Computed values

Ba₂MgN₆Si₆O₆ [#148]; HSE06; theoretical smallest direct gap 5.822 eV
RbNaCuP [#11]; PBEsol; theoretical smallest direct gap 0.998 eV
KTlCl₄ [#88], +4.5% biaxial strain in the (100) plane; HSE06; theoretical smallest direct gap 3.809 eV; energy relative to the unstrained cell 4.621 meV/atom; mean in-plane stress, positive in tension 0.504 GPa
C₆H₁₂S₂ [#2], at 1.5 GPa; evGW0@r2SCAN; theoretical smallest direct gap 5.085 eV
strontium metatantalate [#162], +2.4% biaxial strain in the (10-10) plane, other dimensions held; r2SCANh; theoretical smallest direct gap 5.764 eV; vs observed: unstrained SrTa2O6 (orthorhombic, Pnma): band gap 4.4 eV
KCdInCl₆ [#149], on the lattice of RbCdInCl6; PBEsol; theoretical smallest direct gap 3.553 eV
AgCuInGaSe₄ [#82], +3% biaxial strain in the (100) plane, other dimensions held; HSE06; theoretical smallest direct gap 0.945 eV; energy relative to the unstrained cell 15.48 meV/atom; mean in-plane stress, positive in tension 3.166 GPa
bismuth selenide [#12], at 2 GPa; HSE06+D3; theoretical smallest direct gap 0.725 eV; vs observed: Bi2Se3 (R-3m) at ambient pressure: band gap 0.3 eV (298 K)
ordered AgAl₀.₂₅Ga₀.₇₅Se₂ [#5]; SCAN; theoretical smallest direct gap 0.894 eV
stannite Cu2HgGeS4 [I-42m], +2% uniaxial strain along [100], other dimensions held; r2SCAN+D3(BJ)+SOC; theoretical smallest direct gap 0.266 eV; vs observed: unstrained Cu2HgGeS4 (high-temperature orthorhombic, Pmn21): band gap 1.6 eV
ordered YGa₂Sc₀.₅Al₀.₅N₄ [#38], -1% uniaxial strain along [001]; HSE06; theoretical smallest direct gap 3.072 eV; median energy of the optical transitions 7.654 eV
GeSe₃ [#11]; HSE06; theoretical smallest direct gap 0.551 eV
Na₂AgTlF₆ [#146], -3% biaxial strain in the (11-20) plane; r²SCAN; theoretical smallest direct gap 1.131 eV
Ga₂TaPO₈ [#65], at 6 GPa; B3LYP; theoretical smallest direct gap 3.501 eV
ordered Ba₀.₅Sr₀.₅HfO₃ [#123]; HSE06@PBE; theoretical smallest direct gap 5.521 eV
Sn₂TeSe₆ [#162]; BEEF-vdW; theoretical smallest direct gap 1.204 eV
Ba5Hf4O13 [I4/mmm], +1% uniaxial strain along [001]; HSE06; theoretical smallest direct gap 5.354 eV
CaZnO₂ [#59], +1.2% biaxial strain in the (001) plane; HSE06@PBE; theoretical smallest direct gap 4.495 eV
cubic perovskite AlBiO₃ [#221]; SCAN+rVV10; theoretical smallest direct gap 2.227 eV
Mg₂AlTaO₆ [#146]; HSEsol; theoretical smallest direct gap 6.194 eV
ZnIn₂GeO₆ [#146]; r²SCAN; theoretical smallest direct gap 2.229 eV
C₁₂H₈N₂O₄ [#2], at 1 GPa; rVV10; theoretical smallest direct gap 2.255 eV
LiLuO2 [I41/amd], +1.5% biaxial strain in the (110) plane, other dimensions held; HSE06; theoretical smallest direct gap 5.576 eV
NiAs-type magnesium telluride; HSEsol; theoretical smallest direct gap 2.649 eV; vs observed: MgTe (F-43m): band gap 3.6 eV